Computed values

We ran PBE on a neutral Ga vacancy in GaAs (Cmc21) (under +1% of biaxial strain in the (10-10) plane, 32-atom cell, As-rich) (remark: doubtful: it includes the strain energy of another functional's geometry) and found that its formation energy is 2.1 eV.

We ran r2SCAN on the (001) surface of Mo2CoS4 (C2/m) (16.1 Å film) (remark: doubtful: it includes the strain energy of another functional's geometry) and found that its surface energy is 2.2 J/m2.

We ran PBEsol on HfSi6Ta2 (001) (C222) (19.9 Å film) and found that its surface energy is 2.6 J/m2.

As measured, RbCl (Fm-3m) has a volume of 35.60 Å³/atom (diffraction). We ran PBE+D3 on B1 rubidium chloride and found that its volume is 38 Å³/atom.

We ran optB88-vdW on a neutral S vacancy (next to 3 Nb) in HfNbS4 (P-3m1) (24-atom cell, from the pure elements) (remark: doubtful: it includes the strain energy of another functional's geometry) and found that its formation energy is 2.9 eV.

When the (100) surface of Cr2AsSb (Pmn21) (3.6 Å film) is calculated with PET-OMat-S (machine-learned potential), the surface energy is 0.6 J/m2.

As measured, C (Fmmm) has a = 2.456, b = 4.254, c = 6.696 Å (diffraction, on the paper's own axes). When C (carbon) (Fmmm) is calculated with r2SCAN+rVV10, the lattice constant a is 2.456 Å, the lattice constant b is 4.252 Å and the lattice constant c is 6.712 Å.

When a sheet of Ge6S3Se5Sn2 (Pm) (1 layer) is calculated with rSCAN (remark: doubtful: it includes the strain energy of another functional's geometry), the formation energy is -0.2 eV/atom.

We ran PBEsol on GaS2SeTi2 (100) (C2) (14.1 Å film) and found that its work function is 5.2 eV.

We ran SevenNet-l3i5 (machine-learned potential) on MnSnO3 (R32) (remark: not the ground state) and found that its elastic constant C44 is 48.80 GPa and its highest zone-centre vibration of the computed cell is 587.5 cm⁻¹.

When AgNiSn2 (10-10) (P-3m1) (10.8 Å film) is calculated with LDA, the work function is 4.4 eV.

We ran r2SCAN on the Al_Si defect in β-silicon carbide (1 in 16) (remark: doubtful) and found that its net spin moment of the cell is 0.254 μB and its largest spin moment on one atom is 0.016 μB.

When the V_Ru^{×} defect in As2BaNiRu (I-4m2) (25-atom cell, from the pure elements) is calculated with rev-vdW-DF2, the formation energy is 0.2 eV.

We ran PBEsol on BaO4Sn2Sr (P2_1) and found that its density is 5.948 g/cm³, its mean distance to the nearest neighbour is 2.211 Å, its lattice constant a is 5.163 Å, its lattice constant b is 10.69 Å, its lattice constant c is 5.329 Å and its β of the conventional cell is 92.71 °.

We ran PBEsol on the (010) surface of RbKRe4As4 (C2/m) (4.0 Å film) (remark: doubtful: it includes the strain energy of another functional's geometry) and found that its surface energy is 1.3 J/m2.

When a sheet of MoTe4W (Cm) (1 layer) is calculated with r2SCAN+D3(BJ), the formation energy is -0.1 eV/atom.

When AuPt4 (C2/m) is calculated with PBE, the theoretical band gap is 0.0 eV.

We ran PBE on CGeSi2 (100) (Pmn2_1) (8.6 Å film) and found that its electron affinity is 4.4 eV.

When a sheet of As3N4Sb is calculated with LDA (remark: doubtful: it relaxed to a cell whose proportions differ from the given one's by over 8%), the energy of mixing from AsN and SbN as such sheets is 6.994 meV/atom.

We ran vdW-DF on the V_Se^{×} defect in Mo2SeTe3 (P3m1) (24-atom cell) and found that its net spin moment of the cell is 0.092 μB and its largest spin moment on one atom is 0.033 μB.

We ran PET-OMat-S (machine-learned potential) on a neutral S interstitial in Cd4Hg2S5Te (P1) (24-atom cell, from the pure elements) and found that its formation energy is 1.2 eV.

When the Mn_Ru defect in Al2BLaRu2 (P4/mmm) (1 in 8) is calculated with PBEsol, the lattice constant a is 4.172 Å, the lattice constant c is 5.608 Å, the mean distance from the doped site to its 2 nearest neighbours is 2.016 Å and the change in volume per atom is -0.872 %.

We ran PBEsol on the Hg_Al defect in AlInN2 (I-42d) (1 in 10) and found that its net spin moment of the cell is 0.999 μB and its largest spin moment on one atom is 0.112 μB.

We ran r2SCAN+rVV10 on MnP2Ru (010) (Pmc2_1) (18.3 Å film) and found that its density of states within about 0.2 eV of the Fermi level is 0.495 states/eV per atom, its spin polarisation near the Fermi level is -25.81 % and its largest spin moment on one atom is 2.335 μB.

When the (110) surface of beta-HgS (F-43m) (10.4 Å film) is calculated with PBEsol, the surface energy is 0.2 J/m2.

We ran PBE on Si8TiV2Zr (C222) and found that its formation energy is -0.5 eV/atom.

We ran PBEsol on CoGeRuZn (F-43m) (remark: doubtful) and found that its density of states within about 0.2 eV of the Fermi level is 0.398 states/eV per atom.

When I2LaO2Y (Imma) is calculated with optB88-vdW (remark: doubtful: it includes the strain energy of another functional's geometry), the formation energy is -3.2 eV/atom.

When the B_Si defect (site 1 of 2) in Ge3Si2Sn (Pmn2_1) (1 in 8) is calculated with PBEsol+SOC (remark: doubtful: it includes the strain energy of another functional's geometry), the substitution energy is 0.8 eV.

We ran PBE on NiAs-type BiRh (10-10) (P6_3/mmc) (7.2 Å film) and found that its surface energy is 0.8 J/m2.

We ran PBE+D3(BJ) on a sheet of ReMoS2Se2 (C2/m) (2 layers) and found that its cleavage energy is 0.6 J/m2.

When Au3CuSn4 (C2/m) is calculated with PBEsol, the volume is 21 Å³/atom.